HfMoS₂Te₂ (space group P6̄m2) by optPBE-vdW -> theoretical E_g 0.00 eV
aluminum vanadate (space group Cmcm) by r²SCAN -> formation enthalpy -2.88 eV/atom
AgAl₄CoRu₃ (space group Fmm2), +3.6% biaxial strain in the (001) plane by OFR2 (remark: doubtful: the average over energy may be far from the value at the Fermi level itself, and can even change the other way) -> density of states within about 0.2 eV of the Fermi energy 0.419 states/eV per atom
bismuth telluride (space group C2) by HSE06+D3 -> average volume per atom 35.7 A^3/atom [measured: Bi2Te3 (R-3m): volume 33.95 Å³/atom (diffraction)]
ZnTiF6 (space group P-31c) by HSE06+BSE -> binding energy E_bind of the lowest momentum-direct exciton 2.431 eV, energy of the first bright exciton 4.620 eV, n at 589 nm including e–h interaction 1.681
HgS₂Sn (space group Amm2) by RPA@r²SCAN -> formation enthalpy -0.24 eV/atom
F₂MoOTl (space group P4/mmm) by LDA -> theoretical E_g 0.00 eV
Ni₅Rh₄Ru₂ (space group P1̄) by LDA (remark: doubtful: it includes the strain energy of another functional's geometry) -> formation enthalpy 0.07 eV/atom
Pd₂Pt₅Zn (space group I4/mmm), +2.4% biaxial strain in the (100) plane by r²SCAN -> unit-cell parameter c 16.11 Å, density 17.16 g/cm3, mean distance to the closest neighbouring atom 2.729 Å, shortest Pt nearest-neighbour distance 2.714 Å, maximum distance from Pt to its first-shell neighbors 2.902 Å, strain perpendicular to the (100) plane -3.311 %
GeO₈Pb₃ (space group P2), -4.5% biaxial strain in the (001) plane by HSE06 -> theoretical E_g 0.71 eV
Nb₂Ru (space group I4/mmm) by SCAN+rVV10 -> theoretical E_g 0.00 eV
Sn3NbS3Se5 (space group P3m1) by rev-vdW-DF2 -> density of states within about 0.4 eV of the Fermi energy 0.250 states/eV per atom
Co₃Si₅Ta (space group I4̄m2) by PET-OMat-S (machine-learned potential) -> average volume per atom 13.7 A^3/atom
LuCoGaO4 (space group Cm), at 6 GPa by CHGNet 0.3.0 (machine-learned potential) -> average volume per atom 11.7 A^3/atom
IFCl2 (space group P-1) by HSE06+D3(BJ) -> formation enthalpy -0.73 eV/atom
Li8Cu (space group C2/m), on the lattice of Ag8Cu by WC -> density of states within about 0.2 eV of the Fermi energy 0.424 states/eV per atom
As₈Te₃ (space group R3̄m) by r²SCAN+D3(BJ) -> unit cell dimension a 3.883 Å, unit-cell parameter c 61.02 Å, density 6.142 g/cm3, mean distance to the closest neighbouring atom 2.676 Å, shortest Te nearest-neighbour distance 2.780 Å, maximum distance from Te to its first-shell neighbors 2.945 Å
tricalcium tungstate (space group Fm3̄m), at 3 GPa by LDA (remark: doubtful) -> m_e* 0.79 mₑ
HfZr2S6 (space group P-31m), on the lattice of HfTi2S6 by rev-vdW-DF2 -> arithmetic mean of the Voigt and Reuss shear moduli 38.62 GPa, Young's modulus E in the Hill approximation 96.52 GPa, elastic stiffness constant C11 182.0 GPa, elastic stiffness constant C12 47.94 GPa, elastic stiffness constant C13 21.28 GPa
delafossite CuO₂Y (space group R3̄m), +3% biaxial strain in the (0001) plane, other dimensions held by r²SCAN -> strain energy 20.25 meV per atom, mean in-plane stress σ_∥ (positive = tensile) 6.901 GPa
K2OsBr6 (space group Fm-3m), +2% uniaxial strain along [111] by MACE-MPA-0 (machine-learned potential) -> average volume per atom 34.1 A^3/atom [measured: unstrained K2OsBr6 (Fm-3m): volume 30.35 Å³/atom (diffraction)]
CoIn₃ (space group P4₂/mnm) by r²SCAN -> unit cell dimension a 6.811 Å, unit-cell parameter c 7.083 Å, density 8.155 g/cm3, mean distance to the closest neighbouring atom 2.596 Å, shortest Co nearest-neighbour distance 2.584 Å, maximum distance from Co to its first-shell neighbors 2.941 Å [measured: a = 6.834, c = 7.092 Å (diffraction)]
MgS (space group P3m1) by vdW-DF3-opt2 -> formation enthalpy -1.58 eV/atom [measured: MgS (Fm-3m): formation enthalpy -346 kJ/mol (298.15 K)]
CaFeGe₂Ir (space group I4̄m2) by r²SCAN -> net spin moment 0.55 μB per atom
Fe₆Ge₃SiW₂ (space group I4mm) by MACE-MPA-0 (machine-learned potential) -> bulk elastic modulus 219 GPa
BaCuHO (space group P4/nmm) by PBEsol -> average volume per atom 13.8 A^3/atom
Cd3SnSe3Te (space group Amm2) by LDA -> density of states within about 0.2 eV of the Fermi energy 0.181 states/eV per atom
Co₂Fe₂Pd₃ (space group R3m) by HSE06 (remark: doubtful: it includes the strain energy of another functional's geometry) -> formation enthalpy -0.17 eV/atom
COSe (space group R3m) by rev-vdW-DF2 (remark: doubtful) -> m_e* 2.27 mₑ
silver aluminate (space group P6₃/mmc) by PBEsol (remark: doubtful: two programs disagree under PBEsol) -> hole eff. mass (directional harmonic avg.) 3.553 mₑ
Br₄CuIn (space group C2/m), +2.4% biaxial strain in the (100) plane, other dimensions held by rev-vdW-DF2 -> strain energy 6.267 meV per atom, mean in-plane stress σ_∥ (positive = tensile) 1.549 GPa
CdHgZn2S3Se (space group Cm) by PBEsol -> m_e* 0.09 mₑ